* HfGeO₄ (P4/nbm): LDA (remark: doubtful) hole mass (harmonic mean over directions) 1.942 m_e
* RbCaBr₂I (Pmma): LDA (remark: doubtful) hole mass (harmonic mean over directions) 1.052 m_e
* GaPO₄ (I4̄), +3.6% [110] uniaxial strain, lateral dimensions fixed: r2SCAN (remark: doubtful) hole mass (harmonic mean over directions) 5.311 m_e
* Hf₃GeO₈ (P4̄m2): PBEsol hole mass (harmonic mean over directions) 1.289 m_e
* 2H-WSe₂, -0.5% isotropic strain within the (0001) plane: GLLB-SC hole mass (harmonic mean over directions) 0.874 m_e [measured: WSe2 (1H monolayer, P63/mmc): hole mass = 0.4 m_e (monolayer, doped, scanning SET compressibility)]
* cubic perovskite CsMgF₃, +3% [111] uniaxial strain, lateral dimensions fixed: WC hole mass (harmonic mean over directions) 1.289 m_e
* Sb2Se3 (Pnma), +3% uniaxial strain along [010], other dimensions held: LDA hole mass (harmonic mean over directions) 0.370 m_e
* tetragonal GeO₂, +1% isotropic strain within the (001) plane: PBEsol hole mass (harmonic mean over directions) 1.292 m_e, energy relative to the unstrained cell 1.774 meV/atom, mean in-plane stress, positive in tension 3.389 GPa
* InGaPAs (I212121): LDA (remark: doubtful: the gap is so narrow that the bands may be inverted) hole mass (harmonic mean over directions) 0.058 m_e
* zinc-blende ZnSe (F-43m), +2.4% uniaxial strain along [110], other dimensions held: GLLB-SC hole mass (harmonic mean over directions) 0.271 m_e [measured: unstrained ZnSe (zincblende, F-43m): hole mass = 0.6 m_e (300 K)]
* TiSi₂O₆ (C222), at p = 12 GPa: PBEsol (remark: doubtful) hole mass (harmonic mean over directions) 2.198 m_e
* SrCaC₂O₆ (Pmc2₁): PBEsol hole mass (harmonic mean over directions) 3.857 m_e
* Ga₃AlO₆ (Cm), -0.8% isotropic strain within the (001) plane: PBEsol hole mass (harmonic mean over directions) 3.304 m_e, energy relative to the unstrained cell 1.576 meV/atom, mean in-plane stress, positive in tension -2.722 GPa
* Sc₂Se₃ (Pnma), (100) in-plane biaxial strain of +2%, no out-of-plane cell relaxation: revTPSS hole mass (harmonic mean over directions) 0.487 m_e
* GeSi₃O₈ (Immm), +3% isotropic strain within the (010) plane: rev-vdW-DF2 hole mass (harmonic mean over directions) 1.302 m_e
* ZrSeS (P3m1): r2SCAN hole mass (harmonic mean over directions) 0.345 m_e